Computed values

1. orthorhombic VCr$_{2}$Ir$_{5}$ in Immm, #71: r2SCAN meta-GGA volume 13.7 Å³ per atom
2. orthorhombic Rh$_{3}$Si$_{4}$ in Pnma, #62: r2SCAN meta-GGA volume 14.2 Å³ per atom
3. monoclinic Ni$_{3}$BrCl$_{7}$ in Cm, #8: r²SCAN+U+rVV10 volume 21.1 Å³ per atom
4. tetragonal BaCu$_{2}$BS$_{4}$ in I-42m, #121: r2SCAN meta-GGA volume 18.7 Å³ per atom
5. rhombohedral ZnCoCm$_{2}$O$_{6}$ in R-3, #148: r²SCAN+U volume 11.2 Å³ per atom
6. YFe4Zn in F-43m: r2SCAN meta-GGA volume 14.9 Å³ per atom
7. triclinic CsRe(H$_{3}$PO$_{4}$)(HPO$_{4}$)$_{2}$ in P-1, #2: r2SCAN meta-GGA volume 12.7 Å³ per atom
8. tetragonal Mg$_{2}$ZrZn$_{3}$ in P4/mmm, #123: r2SCAN meta-GGA volume 17.5 Å³ per atom
9. orthorhombic Fr$_{2}$PdO$_{2}$ in Immm, #71: r2SCAN meta-GGA volume 21.8 Å³ per atom
10. tetragonal La$_{5}$Co$_{2}$Pd in I4/mcm, #140: r2SCAN meta-GGA volume 25.8 Å³ per atom
11. Sr2ZnZrSe5 in Cmc21: r²SCAN+rVV10 volume 25.5 Å³ per atom
12. monoclinic C$_{8}$H$_{10}$N$_{2}$O$_{3}$ in Cc, #9: r²SCAN+rVV10 volume 9.1 Å³ per atom [lab value: volume = 10.17 Å³/atom (223 K, diffraction)]
13. tetragonal RbKCaCl$_{4}$ in I4mm, #107: r²SCAN+rVV10 volume 31.9 Å³ per atom
14. triclinic C$_{7}$H$_{11}$NOS in P-1, #2: r²SCAN+rVV10 volume 8.4 Å³ per atom [lab value: volume = 8.99 Å³/atom (292 K, diffraction)]
15. orthorhombic PdCu$_{5}$ in Cmmm, #65: r2SCAN meta-GGA volume 12.1 Å³ per atom
16. trigonal ZnCm$_{6}$Si$_{2}$S$_{14}$ in P3, #143: r2SCAN meta-GGA volume 21.7 Å³ per atom